First-principles data

formula  space group  case  experiment  functional  remark  result
Ti-Ru-Cu compound Ti3Ru4Cu  #166  using the Ti3Ru4Al cell parameters  -  r²SCAN  -  ρ(300 K) 28 μΩ-cm
MgIrZn2  P4/mmm  -  -  SevenNet-0 (machine-learned potential)  -  C44 23.83 GPa; Voigt-Reuss-Hill Poisson ratio ν_VRH 0.427; longitudinal sound velocity vl (polycrystalline) 3.994 km s⁻¹; polycrystalline shear wave velocity 1.427 km s⁻¹; Debye temperature (elastic) 196.6 K
face-centered cubic Au  -  uniaxial [111] strain of -0.75%  unstrained Au (Fm-3m): volume 16.96 Å³/atom (diffraction)  WC  doubtful: the k-mesh, or the interpolation on it, may be too coarse  mean atomic volume 17 A^3/atom
Cs2AgBiCl6 double perovskite  Fm-3m  -2.4% biaxial strain in the (001) plane, other dimensions held  -  GGA-PBEsol  -  εs 12